With DFT-LDA, we obtain for LiSbSe2 (space group Cm) a lattice parameter a of 5.617 Å, a b of 5.614 Å, a c-axis length of 5.653 Å, a calculated density of 5.341 g cm⁻³, a mean NN distance of 2.618 Å and a conventional unit-cell parameter β of 90.53 °.

With GW (G₀W₀@PBE), we obtain for cubic ordered Al0.75In0.25Sb (space group P-43m, no. 215) a computed E_g (direct) of 1.362 eV.

Calculations on cubic ordered Zn0.25Cd0.75Te (space group P-43m, no. 215) with PBEsol+D3(BJ) yield a volume of 31.1 A^3/atom.

Calculations on ScIn2AlO6 (space group R3) (at 5 GPa) with GGA-PBEsol yield a volume change of -2.562 %.

Calculations on rhombohedral YGa3O6 (space group R3, no. 146) ((0001) in-plane biaxial strain of -2%) with GGA-PBE yield a lattice parameter a of 5.144 Å, a c-axis length of 14.16 Å, a calculated density of 6.051 g cm⁻³, a mean NN distance of 1.966 Å, a shortest Y–neighbor distance in the first coordination shell of 2.164 Å and a longest Y–neighbour distance in the first coordination sphere of 2.379 Å.

With GGA-PBEsol, we obtain for orthorhombic Au3Zn3As2 (space group Pmm2, no. 25) a volume of 17.8 A^3/atom.

With PBE0@PBE, we obtain for hexagonal lanthanum(III) oxide (P = 6 GPa) a computed E_g (direct) of 6.510 eV. In the lab, La2O3 (C-form, Ia-3) shows an optical gap of 5.6 eV (film, onset of strong absorption, UV absorption edge).

Calculations on tetragonal Sr2NiTeO6 (space group P4/mbm, no. 127) with r²SCAN (remark: doubtful: it includes the strain energy of another functional's geometry) yield an E_form of -1.98 eV/atom.

With GW (G₀W₀@PBE), we obtain for NaCl-type caesium chloride (P = 1 GPa) a computed E_g (direct) of 7.631 eV. Experimentally, CsCl (Pm-3m) at ambient pressure has a band gap of 8.3 eV.

With r²SCAN+rVV10, we obtain for monoclinic Ba2BiTaO6 (remark: doubtful: it includes the strain energy of another functional's geometry) an E_form of -2.87 eV/atom.

With PET-OMAD-S (machine-learned potential), we obtain for rhombohedral Ga3B2As4Sb (space group R3m, no. 160) ((0001) in-plane biaxial strain of +1%) a strain energy of 1.641 meV/atom and a mean in-plane stress (negative in compression) of 1.339 GPa.

Calculations on hexagonal TaMnB4 (space group P63mc, no. 186) (magnetic moments reversed on every other (0001) plane) with GGA-PBEsol yield a density of electronic states g(E) within roughly 0.4 eV on either side of the Fermi level of 0.414 states/eV per atom, a maximum spin magnetic moment on a single atom of 1.177 μ_B and an energy difference ΔE with respect to the ferromagnetically initialised state of 8.00 meV per Mn atom.

Calculations on hexagonal Sc2FeO3S (space group P-6m2, no. 187) with GGA-PBEsol yield a maximum spin magnetic moment on a single atom of 3.110 μ_B.

With GGA-PBEsol, we obtain for monoclinic AuCo2AlO4 (space group C2/m, no. 12) an E_form of -1.08 eV/atom.

With optB86b-vdW, we obtain for a 2D sheet of VNbS4 (+1% in-plane biaxial strain) (remark: doubtful) a work function φ of 6.12 eV.

With B3LYP, we obtain for coesite (silicon(IV) oxide) a computed E_g (direct) of 8.026 eV. As measured, SiO2 (P42/mnm) has an optical gap of 8.75 eV (single crystal, 290 K, optical absorption threshold).